Simulation summary

InCd3 (Pm-3m) by HSEsol (remark: without LO-TO splitting) → maximum zone-center phonon frequency (no LO-TO splitting) 122 cm⁻¹
defect chalcopyrite cadmium indium telluride, at 4 GPa by PBEsol (remark: without LO-TO splitting) → maximum zone-center phonon frequency (no LO-TO splitting) 194 cm⁻¹; vs experiment: CdIn2Te4 (I-42m) at ambient pressure: highest zone-centre phonon 169 cm⁻¹ (infrared reflectivity)
NbYP2 (R-3m) by PET-MAD-S 1.6 (machine-learned potential) (remark: without LO-TO splitting) → maximum zone-center phonon frequency (no LO-TO splitting) 351 cm⁻¹
ordered In0.8Ga0.2N (C2/m) by PET-OMat-S (machine-learned potential) (remark: without LO-TO splitting) → maximum zone-center phonon frequency (no LO-TO splitting) 534 cm⁻¹
Y2Cu2GeSn (P-6m2) by SevenNet-l3i5 (machine-learned potential) (remark: without LO-TO splitting) → maximum zone-center phonon frequency (no LO-TO splitting) 223 cm⁻¹
MoWTaHf (Pmmm), on the lattice of TiTaWMo by r2SCAN (remark: without LO-TO splitting) → maximum zone-center phonon frequency (no LO-TO splitting) 233 cm⁻¹
Ni2SrSi2 (I4/mmm) by HSE06 (remark: without LO-TO splitting) → maximum zone-center phonon frequency (no LO-TO splitting) 348 cm⁻¹
In2SbAsS6 (Pmn21) by PET-OMAD-S (machine-learned potential) (remark: without LO-TO splitting) → maximum zone-center phonon frequency (no LO-TO splitting) 365 cm⁻¹
BAl4AsSb4 (R3m) by PBEsol (remark: without LO-TO splitting) → maximum zone-center phonon frequency (no LO-TO splitting) 543 cm⁻¹
Zn5BeTe6 (P3m1) by PBEsol (remark: without LO-TO splitting) → maximum zone-center phonon frequency (no LO-TO splitting) 461 cm⁻¹
NiRb2Br5 (I4mm), on the lattice of Cs2NiBr5 by r2SCAN (remark: without LO-TO splitting) → maximum zone-center phonon frequency (no LO-TO splitting) 270 cm⁻¹
Sn2TiO4 (P-3m1) by CAM-B3LYP (remark: without LO-TO splitting) → maximum zone-center phonon frequency (no LO-TO splitting) 745 cm⁻¹
BVO4 (I-4) by r2SCAN (remark: without LO-TO splitting) → maximum zone-center phonon frequency (no LO-TO splitting) 1068 cm⁻¹
SiGeO4 (Cc), +1.6% biaxial strain in the (001) plane by r2SCAN (remark: without LO-TO splitting) → maximum zone-center phonon frequency (no LO-TO splitting) 1120 cm⁻¹
Hg3MgSeSTe2 (Pm) by PBEsol (remark: without LO-TO splitting) → maximum zone-center phonon frequency (no LO-TO splitting) 301 cm⁻¹
CaN2Cl2 (C2/m), +0.8% biaxial strain in the (001) plane by HSE06+D3 (remark: without LO-TO splitting) → maximum zone-center phonon frequency (no LO-TO splitting) 2551 cm⁻¹